Benchmark for NaCl-type LuBi

Band gap. Calculations give 0.00 eV with LDA, 0.00 eV with HISS, 0.00 eV with vdW-DF2, 0.00 eV with r²SCAN, 0.00 eV with LDA+SOC, 0.00 eV with WC, 0.00 eV with PBEsol+D3(BJ), 0.00 eV with rev-vdW-DF2, 0.00 eV with HSE06, 0.00 eV with vdW-DF-cx, 0.00 eV with PBEsol, 0.00 eV with PBEsol+SOC, 0.00 eV with r²SCAN+rVV10 and 0.00 eV with PBE. In the lab it is 0 eV (metallic, no gap).

Resistivity at 300 K. Calculations give 20.25 μΩ cm with PBEsol and 25.5 μΩ cm with r²SCAN. Measurements give 21.6 μΩ cm (single crystal, 300 K, four-probe).

Lattice constant a. Calculations give 6.206 Å with r²SCAN, 6.218 Å with PBE and 6.132 Å with PBEsol. In the lab it is 6.16 Å, 6.156 Å (NaCl type) and 6.14 Å (polycrystal, X-ray diffraction).